First-principles data

compound & space group & case & method & result & measured \\
\hline
CdZnS2 & R3m & - & GGA-PBEsol & VRH shear modulus G 23.44 GPa; Young's modulus (Voigt–Reuss–Hill average) 63.13 GPa; elastic stiffness coefficient c11 102.5 GPa; elastic stiffness coefficient c12 49.61 GPa; elastic stiffness coefficient c13 47.78 GPa & - \\
Al3PSb2 & Imm2 & - & PET-OMAD-S (machine-learned potential) & VRH shear modulus G 31.29 GPa; Young's modulus (Voigt–Reuss–Hill average) 79.84 GPa; VRH Poisson's ratio 0.276; empirical-model Hv 4.725 GPa; vL (polycrystal) 5.150 km s⁻¹; transverse acoustic velocity vT in polycrystalline form 2.866 km s⁻¹ & - \\
TaCo2Al & P4/mmm & - & SevenNet-0 (machine-learned potential) & VRH shear modulus G 36.84 GPa; Young's modulus (Voigt–Reuss–Hill average) 103.7 GPa; elastic stiffness coefficient c11 222.5 GPa; elastic stiffness coefficient c12 157.1 GPa; elastic stiffness coefficient c13 170.9 GPa; elastic stiffness coefficient c33 240.7 GPa & - \\
Ni2 Si2 Y1 & I4/mmm & - & PET-OMAD-S (machine-learned potential) & VRH shear modulus G 68.05 GPa; Young's modulus (Voigt–Reuss–Hill average) 175.3 GPa; elastic stiffness coefficient c11 230.6 GPa; elastic stiffness coefficient c12 67.64 GPa; elastic stiffness coefficient c13 107.1 GPa; elastic stiffness coefficient c33 216.8 GPa & - \\
YRu2Ge2 & I4/mmm & - & PET-OMAD-S (machine-learned potential) & VRH shear modulus G 56.29 GPa; Young's modulus (Voigt–Reuss–Hill average) 148.4 GPa; elastic stiffness coefficient c11 212.0 GPa; elastic stiffness coefficient c12 89.01 GPa; elastic stiffness coefficient c13 107.3 GPa; elastic stiffness coefficient c33 191.4 GPa & - \\
Al1 Nb1 Rh1 W1 & P4mm & - & PET-OMat-S (machine-learned potential) & VRH shear modulus G 16.17 GPa; Young's modulus (Voigt–Reuss–Hill average) 47.17 GPa; elastic stiffness coefficient c11 202.9 GPa; elastic stiffness coefficient c12 194.9 GPa; elastic stiffness coefficient c13 157.0 GPa; elastic stiffness coefficient c33 289.9 GPa & - \\
CoMoSi4 & P4/mmm & - & MACE-MPA-0 (machine-learned potential) & VRH shear modulus G 100.6 GPa; Young's modulus (Voigt–Reuss–Hill average) 264.3 GPa; elastic stiffness coefficient c11 347.6 GPa; elastic stiffness coefficient c12 189.8 GPa; elastic stiffness coefficient c13 145.2 GPa; elastic stiffness coefficient c33 484.9 GPa & - \\
Al1 As4 Ga2 In1 & I-42m & - & PET-OMAD-S (machine-learned potential) & VRH shear modulus G 31.90 GPa; Young's modulus (Voigt–Reuss–Hill average) 81.51 GPa; elastic stiffness coefficient c11 88.26 GPa; elastic stiffness coefficient c12 47.00 GPa; elastic stiffness coefficient c13 47.41 GPa; elastic stiffness coefficient c33 89.85 GPa & - \\
zinc-blende GaP & F-43m & - & PET-OMAD-S (machine-learned potential) & VRH shear modulus G 45.04 GPa; Young's modulus (Voigt–Reuss–Hill average) 113.4 GPa; elastic stiffness coefficient c11 119.0 GPa; elastic stiffness coefficient c12 58.14 GPa; elastic stiffness coefficient c44 58.58 GPa; VRH Poisson's ratio 0.259 & shear modulus 56.5 GPa, Young's modulus 140 GPa, C11 141.2 GPa (single crystal, 300 K), C12 62.53 GPa (single crystal, 300 K), C44 70.47 GPa (single crystal, 300 K), Poisson's ratio 0.31 (single crystal) \\
Al2 N4 Sc1 Y1 & R3m & - & PET-MAD-S 1.6 (machine-learned potential) & VRH shear modulus G 138.8 GPa; Young's modulus (Voigt–Reuss–Hill average) 338.6 GPa; elastic stiffness coefficient c11 390.0 GPa; elastic stiffness coefficient c12 133.5 GPa; elastic stiffness coefficient c13 69.57 GPa; elastic stiffness coefficient c33 487.3 GPa & - \\
H1 Li1 & Fm-3m & - & GGA-PBEsol & VRH shear modulus G 44.75 GPa; Young's modulus (Voigt–Reuss–Hill average) 95.72 GPa; elastic stiffness coefficient c11 90.28 GPa; elastic stiffness coefficient c12 10.46 GPa; elastic stiffness coefficient c44 48.30 GPa; ω_max(Γ) of the simulation cell 1023 cm-1 & shear modulus 35.6 GPa (powder, ultrasonic pulse-echo), Young's modulus 77.6 GPa (powder, ultrasonic pulse-echo), C11 63.6 GPa (single crystal, ultrasonic sound velocity), C12 14.76 GPa (single crystal, 298 K, natural Li isotopes, adiabatic), C44 45.01 GPa (single crystal, 298 K, natural Li isotopes, adiabatic) \\
delafossite AgInO2 & R-3m & +1% biaxial strain in the (0001) plane & GGA-PBEsol & VRH shear modulus G 31.52 GPa; Young's modulus (Voigt–Reuss–Hill average) 86.87 GPa; elastic stiffness coefficient c11 164.3 GPa; elastic stiffness coefficient c12 68.25 GPa; elastic stiffness coefficient c13 86.96 GPa & - \\